Benchmark for C9H3Cl3N4O5 (P21)

Volume
- calculated, r2SCAN+rVV10: 12.74 Å³/atom
- lab: 13.27 Å³/atom (120 K, diffraction)